According to r2SCAN+D4, C4H9As7 [P21/m] has an E_form of 0.3 eV per atom.

At the MS2 level, Cr3Re4 [I4/mmm] (+2.25% shear strain between [100] and [001]) shows a DOS within ~0.2 eV of EF of 0.915 states/eV per atom.

At the HSEsol level, NbRu2Zn [Fm-3m] shows a DOS within ~0.2 eV of EF of 0.622 states/eV per atom, an average electron speed at the Fermi level of 4.604 10⁵ m/s, a shear modulus (VRH average) of 103.7 GPa, a VRH Young's modulus of 274.4 GPa, an elastic constant C11 of 365.9 GPa and an elastic constant C12 of 204.4 GPa.

According to GGA-PBEsol, GaBiO4 [Cmmm] has a bulk modulus B0 of 168 GPa.

According to rVV10, C₄H₁₂F₄O₂Se₂Sn₂ [P1̄] (at 0.5 gigapascals) (remark: without LO-TO splitting) has a highest Γ-point phonon frequency of 3087 cm-1.

At the MVS level, ScCo [Cmcm] shows a DOS within ~0.2 eV of EF of 0.888 states/eV per atom and an average electron speed at the Fermi level of 1.725 10⁵ m/s.

At the r²SCAN level, Mn₅Pt [Cmmm] shows a shear sound speed (polycrystalline) of 2.684 km/s and an elastic Debye temperature θD of 362.2 K.

At the LDA level, CsScSSe [R3m] shows an E_form of -1.9 eV per atom.

According to WC, AuGeSb [F4̄3m] (+3% [110] uniaxial strain, lateral dimensions fixed) has a DOS within ~0.2 eV of EF of 0.295 states/eV per atom and an average electron speed at the Fermi level of 7.832 10⁵ m/s.

According to PBEsol+SOC, ScTiMn₄ [P4/mmm] has a net magnetization of 0.3 μ_B/atom.

According to HSE06, Mo₃Pt₅ [Pmm2] (+3.6% axial strain in the [100] direction) has a DOS within ~0.2 eV of EF of 0.618 states/eV per atom.

According to MACE-MPA-0 (machine-learned potential), Ti7Mo6 [R-3m] (+1.5% biaxial strain in the (0001) plane) has an E_strained − E_unstrained of 6.402 meV per atom and an average in-plane stress (tensile positive) of 3.924 GPa.

At the r²SCAN level, TaNb₂W₄Ru [R3̄m] shows an elastic constant C33 of 426.6 GPa, an elastic constant C44 of 122.6 GPa, a Poisson's ratio (Voigt–Reuss–Hill average) of 0.310, an isotropic aggregate VP of 5.224 km/s, a shear sound speed (polycrystalline) of 2.740 km/s and an elastic Debye temperature θD of 359.6 K.

According to r2SCAN+rVV10, BaSrTl₄S₄ [P2/m] has an a of 7.472 Å, a unit cell dimension b of 4.302 Å, a c of 9.637 Å, a theoretical density of 6.498 g cm⁻³, a mean distance to the closest neighbouring atom of 2.967 Å and a lattice parameter β (conventional cell) of 105.0 deg.

According to HSE06+BSE, γ-silicon nitride (+3% (111) biaxial strain, out-of-plane dimension fixed) has a spectral reflectance at 589 nm of 16.03 % and a refractive index at 589 nm of 2.335. In experiments on unstrained Si3N4 (amorphous), the refractive index is 2.06 (at 436 nm).

According to GGA-PBEsol, HfPd₈ [I4/mmm] has a volume of 15 Å^3/atom.

At the GGA-PBE level, Fe₂V₃CGe₃ [P6₃/mcm] shows a net magnetization of 0.0 μ_B/atom.

According to HSE06, AgCu₂AsS₄ [Pmn2₁] has a calculated lowest direct bandgap of 1.355 eV.

At the GGA-PBEsol level, In5N2P3 [Imm2] shows an E_form of 0.0 eV per atom.

According to EAM (force field), Ni₃Ag₂PtCu₉ [Cm] has a volume of 13 Å^3/atom.

According to PET-OMat-S (machine-learned potential), CoAg₃Au₃In₅ [P3m1] has a volume of 22 Å^3/atom.

At the GGA-PBEsol level, lithium tantalate [Pnma] (at 3 gigapascals) shows a calculated band gap Eg of 2.8 eV. Measurements on LiTaO3 (R3c) at ambient pressure find a band gap of 4.8 eV.

At the GGA-PBEsol level, ZnSiO3 [Cmcm] shows an E_form of -2.1 eV per atom. Experiment gives ZnSiO3 (phase not stated) a formation enthalpy of -294.6 kcal/mol (298 K).

At the r²SCAN level, silver gallium selenide [R3̄m] shows a volume of 24 Å^3/atom. As measured, AgGaSe2 (I-42d) has a volume of 24.26 Å³/atom (diffraction).

At the LDA level, CdPb₂Br₆ [R3̄m] (remark: doubtful: it includes the strain energy of another functional's geometry) shows an E_form of -1.1 eV per atom.

According to r²SCAN, MgAlAsSe [R3m] has a mh* (harmonic average over directions) of 0.304 mₑ, a shear modulus (VRH average) of 28.19 GPa, a VRH Young's modulus of 73.34 GPa, an elastic constant C11 of 108.7 GPa and an elastic constant C12 of 40.69 GPa.

At the LAK level, InAl₂N₂As [P3m1] shows a DOS within ~0.4 eV of EF of 0.158 states/eV per atom.

At the PET-OMat-S (machine-learned potential) level, WHfO4 [P213] shows an isotropic aggregate VP of 1.890 km/s, a shear sound speed (polycrystalline) of 1.532 km/s and an elastic Debye temperature θD of 217.5 K.

At the GGA-PBEsol level, Cu₃CS₄ [I4̄2m] (-1% axial strain in the [001] direction) (remark: doubtful: the average over energy may be far from the value at the Fermi level itself, and can even change the other way) shows a DOS within ~0.2 eV of EF of 0.615 states/eV per atom.

According to r²SCAN, ZnIn₄P₄Se [R3m] has an E_form of -0.5 eV per atom.

At the SCAN level, CaScS₂ [R3̄m] shows a calculated band gap Eg of 0.0 eV.

According to HSE06, SnGe₁₁Si₂ [R3m] has a calculated lowest direct bandgap of 0.430 eV.